First-principles data

Q: What does PBE+D3(BJ) give for ZnSnO2 in I4mm, tetragonal?
A: The computed lowest direct bandgap is 1.266 eV.

Q: What does HSE06@PBE give for wurtzite gallium phosphide in P6_3mc, hexagonal?
A: The computed lowest direct bandgap is 2.254 eV.
In the lab, GaP (P63mc) shows a band gap of 2.19 eV (nanostructure, film, 10 K, photoluminescence excitation).

Q: What does DFT (PBE) give for SnSi2Ge3 in Imm2, orthorhombic ((001) in-plane biaxial strain of -1.2%)?
A: The computed lowest direct bandgap is 0.319 eV.

Task: estimate the HSE06@PBE result for CaBe2N2 in P-3m1.
Answer: computed lowest direct bandgap 4.511 eV

Q: What does PBE0@PBE give for high tridymite (silica)?
A: The computed lowest direct bandgap is 7.977 eV.
Experiment gives SiO2 (P42/mnm) an optical gap of 8.75 eV (single crystal, 290 K, optical absorption threshold).

Q: What does DFT (PBEsol) give for ordered Cd0.25Mg0.75S0.625Se0.375 in P3m1, trigonal ((0001) in-plane biaxial strain of +1.5%)?
A: The computed lowest direct bandgap is 1.370 eV.

Task: estimate the rev-vdW-DF2 result for a free-standing 2D crystal of aluminum nitride (AlN) (isotropic in-plane strain of +0.8%).
Answer: computed lowest direct bandgap 3.436 eV

Task: estimate the PBE0 result for ordered Hf0.75Zr0.25S2 in P-4m2, tetragonal (12 GPa).
Answer: computed lowest direct bandgap 2.151 eV

Q: What does hybrid DFT (HSE06) give for α-lithium metaborate?
A: The computed lowest direct bandgap is 7.559 eV.
As measured, it has an optical gap of 7.56 eV (vacuum-UV transmission cutoff).

Q: What does RPBE give for Al3Ta3N8 in R-3m, rhombohedral?
A: The computed lowest direct bandgap is 1.627 eV.

Q: What does hybrid DFT (HSE06) give for ordered Mg0.5Zn0.5S0.5Se0.5 in P3m1, trigonal?
A: The computed lowest direct bandgap is 2.892 eV.

Task: estimate the GW (G0W0 from PBE) result for Sn2Ge2Se3Te in Pm.
Answer: computed lowest direct bandgap 0.948 eV

Task: estimate the LAK result for rock-salt scandium nitride in Fm-3m, cubic.
Answer: computed lowest direct bandgap 1.529 eV
As measured, ScN (Fm-3m) has a smallest direct gap of 2.1 eV (rock-salt).

Q: What does HSE06@PBE give for La2NBr3 in Ibam, orthorhombic (3 GPa)?
A: The computed lowest direct bandgap is 4.282 eV.

Task: estimate the DFT (r2SCAN) result for ordered ZnTe0.5S0.5 in Cm, monoclinic.
Answer: computed lowest direct bandgap 1.920 eV

Q: What does revPBE give for ordered PbHf0.5Zr0.5O3 in Fm-3m, cubic?
A: The computed lowest direct bandgap is 2.519 eV.